TiO2 (α-PbO2 prototype, 8 f.u.) with 1 Y-for-Ti and 1 P-for-Ti substitutions (lowest in energy of the arrangements tried, cell shape and volume relaxed) was studied in LDA (remark: the same calculation in r2SCAN+rVV10 missed its lab check; the α-PbO2-type cell is partly reconstructed; these methods wrongly put other TiO2 phases below rutile; the α-PbO2-type cell's phonons weren't tested), where its energy relative to rutile equals -64.6 meV per formula unit.
Within r²SCAN, α-LiBi (remark: not checked against measurements) is found to have an EPC constant λ of 0.661, a transport e-ph coupling strength in the a direction, λ_tr,a of 0.847, a transport electron-phonon coupling constant λ_tr along c of 0.671 and a logarithmic average phonon frequency ω_log of 7.96 meV. When it is measured, the electron–phonon coupling constant is 0.66 (by McMillan's formula, inverted McMillan formula).
Within ωB97X-D3(BJ), gaseous IrF3Cl⁻ (triplet, anion of: chlorotrifluoroiridium) is found to have a shortest central atom–ligand distance d(Ir–F) of 1.867 Å, a largest Ir–F separation between centre and ligand of 1.946 Å, a r(Ir-Cl) of 2.297 Å, a smallest ∠(Cl–Ir–F) of 91 °, a θ_max(Cl–Ir–F) of 180 ° and a narrowest F–Ir–F angle of 89 °.
The reaction Sn* + F* + CH3OH(g) → Sn(OCH3)* + HF(g) at a top Sn atom (originally bonded to 6 F) on SnF4(001) (1.65 nm² cell) was studied in ωB97M-V//r2SCAN+rVV10 (remark: not checked against measurements), where its ΔE of ligand uptake equals 0.03 eV.
An N atom (in C3H8N; bonded to 2 C, and to 2 Zn of the surface) of the adsorbed product of the step Hf(NEtMe)4 → Hf(NEtMe)3* + NEtMe* on pristine wurtzite ZnO(10-10) (at a coverage of 0.75/nm²) was studied in r2SCAN+rVV10 (remark: the product may have lower forms), where its minimum N–C bond length equals 1.47 Å, its longest N–C bond length equals 1.48 Å, its d(N–Zn_surf) equals 2.05 Å and its height along the surface normal, measured from the adsorbate-free slab's topmost heavy atom equals 1.6 Å.
A zinc interstitial (Zn_i) in tungstenite (WS2) in P6_3/mmc, No. 194 was studied in r2SCAN+rVV10 with HSE06 band edges (remark: a lower state may be missing; such peaks were too low in GaN), where its emission peak energy for radiative hole capture in charge state 0 equals 0.84 eV.
Within HSE06 on r2SCAN geometries, a Ga atom (bonded to 5 O; 3.38 Å from the defect) at interstitial H (charge -1; as H on metal; nearest metals Ga at 1.7 Å, In at 2.0 Å, In at 2.7 Å, Ga at 3.1 Å and Ga at 3.1 Å) in a-InGaZnO4 (cooling rate 270 K/ps) (remark: such values missed their lab check; a learned potential made the glass; usually not the lowest form at this charge) is found to have a C_Q(⁷¹Ga) of 17.1 MHz.
Within r2SCAN molecular dynamics, one impact of a neutral 25 eV Ar atom on fluorinated m-HfO2(-111) (18.3 F/nm²) (incident along the normal, aimed at a point 0.1 Å from the highest atom, which is F, on a line that passes 0.08 Å from F 1.8 Å above the top and 0.69 Å from Hf at the top, slab at 0 K, depths below the host's highest atom, negative above it) (remark: one trajectory, not a mean) is found to have a distance from the impinging particle to its closest neighbor after 1.2 fs of simulation time of 3.22 Å, a distance from the impinging particle to its closest neighbor after 7.1 fs of simulation time of 2.57 Å, a distance from the impinging particle to its closest neighbor after 13.1 fs of simulation time of 1.95 Å, a distance from the impinging particle to its closest neighbor after 19.9 fs of simulation time of 1.52 Å, a distance from the impinging particle to its closest neighbor after 21.6 fs of simulation time of 1.53 Å and a distance from the impinging particle to its closest neighbor after 55.3 fs of simulation time of 2.95 Å.
Within ωB97M-V without VV10//ωB97X-D3(BJ), gaseous PhNHMe (name: N-methylaniline) is found to have a dipole moment μ of 1.71 D and a mean static electronic polarizability volume α′ of 14.1 Å³.
Within PBEsol on r2SCAN+rVV10 geometries, the Mo/o-Hf0.5Zr0.5O2/Mo stack in short circuit ((001)-oriented Pca2_1 film, (110)-oriented metal) (8 cation planes thick, ordered alloy, bcc Mo strained to fit the film, abrupt single-domain model, polarization counted from cubic fluorite, with 1/2 O added and 1/2 H added for each outermost cation at its top interface, polarized away from the top interface) (remark: not checked against measurements) is found to have an electron barrier shift ΔΦ_e at the upper interface (nonstoichiometric minus stoichiometric) of 0.15 eV.
Within HSE06 on r2SCAN geometries, an O atom (of a hydroxyl; neighbours Zn at 1.98 Å (which has 4 O), Zn at 2.00 Å (4 O), Zn at 2.09 Å (4 O); H at 1.022 Å; 1.02 Å from the defect) at interstitial H (charge +1; as a hydroxyl; nearest metals Zn at 2.3 Å, Zn at 2.3 Å, Zn at 2.7 Å, Zn at 2.7 Å and Ga at 2.8 Å) in amorphous In-Ga-Zn oxide (In:Ga:Zn = 2:1:3) (remark: such values missed their lab check; a learned potential made the glass) is found to have an electric quadrupole coupling constant C_Q of the O-17 nucleus of -2.97 MHz and a quadrupolar asymmetry of 0.87.
A surface O atom (bonded to 2 Al, and to Al of the adsorbate; accepting an H bond from O; level with the adsorbate-free surface's top heavy atom; one of 2 alike) beside the adsorbed product of the step (O)2AlMe* + H2O → (O)2Al(OH)* + CH4 (earlier: AlMe3 monomer binds at O-H and loses Me as CH4, then the grafted group loses Me as CH4 to another O-H) on hydroxyl-terminated α-Al2O3(0001) at a bridging OH coverage of 15.3 nm⁻² (at a coverage of 0.73/nm²) was studied in r2SCAN+rVV10 (remark: the product may have lower forms), where its minimum O–Al bond length equals 1.77 Å, its longest O–Al bond length equals 1.95 Å, its interatomic distance of the O-Al bond (substrate to adsorbate) equals 1.74 Å and its hydrogen-bond distance to the H of the donor O–H group equals 2.22 Å.
gaseous W(nPr)F5 was studied in PBE0-D3(BJ), where its r(W-C) between the central atom and the ligand equals 2.103 Å, its shortest W–F bond distance between the central atom and a ligand equals 1.842 Å, its longest W-F bond length, centre to ligand equals 1.855 Å, its partial charge on the central W from IAO population analysis equals 2.32 e and its QTAIM atomic charge q(W) at the central atom equals 3.25 e.
Within LAK, Hf3Cu4Si2 in P-62m, No. 189 (crystal structure from r2SCAN) is found to have a Fermi velocity averaged over the Fermi surface of 3.60 ×10⁵ m/s.
one Ni atom on free-standing monolayer 1H-WS2 with one W vacancy (at the transition state for passing through) was studied in r2SCAN+rVV10, where its energy required to deform the sheet equals 0.43 eV.
MeOH adsorbed on Si(100)-(2×1), with one H on each dimer atom (adsorbed as the whole molecule, 0.85 per square nanometre) was studied in RPA+rSE@PBEsol//r2SCAN+rVV10 (remark: not checked against measurements), where its adsorption energy (negative if bound) equals -0.32 eV.
An In atom (bonded to 5 O at 1.99 to 2.23 Å) in indium zinc oxide (amorphous, 1 In per 1 Zn) (defect-free, melt-quenched sample 3) was studied in r²SCAN (remark: such values missed their lab check, which had only other elements; a learned potential made the glass), where its ¹¹⁵In NQCC (C_Q) equals -143 MHz and its quadrupolar asymmetry equals 0.65.
Within r2SCAN+rVV10, Ca adatom on freestanding h-BN monolayer with a one-ring, six-atom pore, 6 rim atoms each bonded to one H (at the saddle point for penetration through the sheet) is found to have a shortest Ca-N distance of 2.67 Å and an energy required to deform the sheet of 2.47 eV.
Within optB88-vdW//rev-vdW-DF2, the elementary step CH2CC(O)CHCCC* + O* → CHCC(O)CHCCC* + OH* on Ir(211) (remark: the same calculation in rev-vdW-DF2 missed its lab check; a much lower path may exist) is found to have an activation energy relative to the separately adsorbed reactants of 2.38 eV.
Within rev-vdW-DF2//r2SCAN+rVV10, the reaction [C2H3O2]* + Ru(acac)3 → acac* + [C2H3O2]Ru(acac)2 (Ru(acac)3 = tris(acetylacetonato)ruthenium) at a full inhibitor layer of acetic acid (bound by AcOH + OH* → C2H3O2* + H2O; 0.7 per nm²) on SiOCH model surface of methylated a-SiO2 (2.8 Si-CH3/nm², 1.4 OH/nm²) (supercell area of 1.45 nm²) (remark: not checked against measurements; one patch of a glass that a learned potential made; the by-product is still bonded; the slab may have a lower form) is found to have a reaction energy ΔE_r from isolated reactants to the intermediate before by-product release of 0.55 eV.
substitutional Ru on the Al site at the Σ3 (112)[1-10] symmetric tilt grain boundary of CsCl-type NiAl (1 solute atom per 0.80 nm²) was studied in r²SCAN (remark: not checked against measurements; a lower, rearranged form isn't counted), where its minimum segregation energy over all sites, relative to a substitutional site in bulk NiAl (negative if bound) equals -0.54 eV.
An O atom (bonded to 2 In and 2 Zn; to 3 In and 2 Zn without the defect; 3.06 Å from the defect) at an O vacancy (charge 0; the missing O was bonded to 2 In, 1 Ga and 1 Zn; nearest metals Ga at 1.7 Å, Zn at 1.7 Å, In at 2.5 Å, In at 3.0 Å and Ga at 3.5 Å) in In-Ga-Zn oxide (amorphous, 5:1:3 metal atomic ratio) was studied in HSE06 on r2SCAN geometries (remark: such values missed their lab check; a learned potential made the glass), where its electric quadrupole coupling constant C_Q of the O-17 nucleus equals 2.74 MHz.
A phosphorus dopant on a nitrogen site (P_N) in orthorhombic Ta3N5 (8f Wyckoff site, 4 Ta neighbours, mean distance 2.12 Å) was studied in DD-RSH-CAM (remark: this charge state isn't settled), where its nearest-neighbor P-N distance (charge state +6) equals 1.62 Å, its phosphorus displacement from the lattice site in the +6 charge state equals 2.03 Å, its nearest-neighbor P-N distance (charge state +4) equals 1.70 Å, its phosphorus displacement from the lattice site in the +4 charge state equals 2.04 Å, its nearest-neighbor P-Ta distance (charge state 0) equals 2.31 Å and its phosphorus displacement from the lattice site in the 0 charge state equals 0.49 Å.
Within harmonic transition-state theory on rev-vdW-DF2, dissociation of adsorbed cyclo[CH(SiCl3)CHCHCHCH] into adsorbed Cp and adsorbed SiCl3 on Si-terminated C54-TiSi2(111) (remark: this method missed its lab check on barriers; the surface itself rearranges; a lower path, on which other bonds change too, may exist) is found to have a common logarithm of the rate constant of the back reaction in s⁻¹ per site, at 300 °C and unit coverages of -2.9.